Crystal  Space group  System  Method  Remark  Result  expt.
AgGaTe₂  No. 140  -  PBEsol  -  V/N 24.7 Å³/atom  AgGaTe2 (I-42d): volume = 29.51 Å³/atom (diffraction)
NbRuSi  No. 189  -  PET-MAD-S 1.6 (machine-learned potential)  -  ΔEf -0.71 eV per atom  -
CoGe₂  No. 136  +3% biaxial strain in the (001) plane, other dimensions held  PET-OMat-S (machine-learned potential)  -  elastic strain energy 22.96 meV per atom; mean in-plane normal stress in the tension-positive convention 6.729 GPa  -
C₂₂H₁₇N  No. 5  at 2 GPa  HSE06+D3  -  calculated smallest valence-to-conduction band gap at the same k-point 3.655 eV  -
YGaCl6  Fm-3m  -  AM05  -  polycrystalline shear modulus in the Voigt-Reuss-Hill approximation 20.75 GPa; polycrystalline Young's modulus (Hill) 53.50 GPa; elastic modulus C11 100.8 GPa; elastic modulus C12 13.05 GPa; elastic modulus C44 11.90 GPa  -
TiNBr  No. 166  -  TASK  doubtful: the differences between the cells may be largely numerical noise or rounding  average electron effective mass 1.26 mₑ  -
Ti₂Nb₂C₃  No. 166  -  PBEsol  -  ΔEf -0.75 eV per atom  -
Ru₂PtNiAl₄  No. 99  on the lattice of Ru2CoNiAl4  MACE-MPA-0 (machine-learned potential)  -  polycrystalline shear modulus in the Voigt-Reuss-Hill approximation 108.5 GPa; polycrystalline Young's modulus (Hill) 285.3 GPa; elastic modulus C11 366.3 GPa; elastic modulus C12 197.9 GPa; elastic modulus C13 199.5 GPa; elastic modulus C33 382.3 GPa  -
PbHgSSe  No. 166  -  PBEsol  -  density of states within about 0.2 eV of the Fermi energy 0.137 states/eV per atom  -
NiPbH₆  No. 166  -  PBEsol  -  compression modulus 49 GPa  -
Rb2AuBr7  I4/mmm  -  PBEsol  -  ΔEf -0.97 eV per atom  -
FePd₃Cu  No. 63  -  r²SCAN  -  lattice constant a 3.948 angstrom; b lattice parameter 17.79 angstrom; length of lattice vector c 3.932 angstrom; calculated density 10.55 g/cm3; average nearest-neighbor distance 2.599 angstrom  -